{"formula": "yttrium scandium gallium selenide (Y₃ScGa₂Se₆)", "sg": "Cm", "case": "under biaxial strain of +0.8% in the (100) plane", "xc": "HSE06", "volume [Å³ per atom]": 24.5}
{"formula": "Hf3Fe", "sg": "Cmcm", "case": "+2% biaxial strain in the (001) plane", "xc": "r2SCAN", "volume [Å³ per atom]": 19.4}
{"formula": "vanadium molybdenum nitride (V₃MoN₂)", "sg": "P3m1", "xc": "MS1", "volume [Å³ per atom]": 10.9}
{"formula": "helium", "sg": "Im3̄m", "case": "at 1.5 GPa", "xc": "rVV10", "remark": "doubtful: two programs disagree under rVV10", "volume [Å³ per atom]": 10.5}
{"formula": "Fe3Si", "sg": "Fm-3m", "xc": "MACE-MPA-0 (machine-learned potential)", "volume [Å³ per atom]": 11.2, "observed": "volume = 11.24 Å³/atom (diffraction)"}
{"formula": "potassium silver manganese chloride (KAgMnCl₆)", "sg": "P312", "xc": "HISS", "volume [Å³ per atom]": 28.8}
{"formula": "In₃P₂Sb", "sg": "I4/mmm", "case": "at 2 GPa", "xc": "r2SCAN-L", "volume [Å³ per atom]": 23.0}
{"formula": "lithium arsenate", "sg": "P4̄3n", "case": "under biaxial strain of -1.5% in the (001) plane", "xc": "HSE06", "volume [Å³ per atom]": 10.0}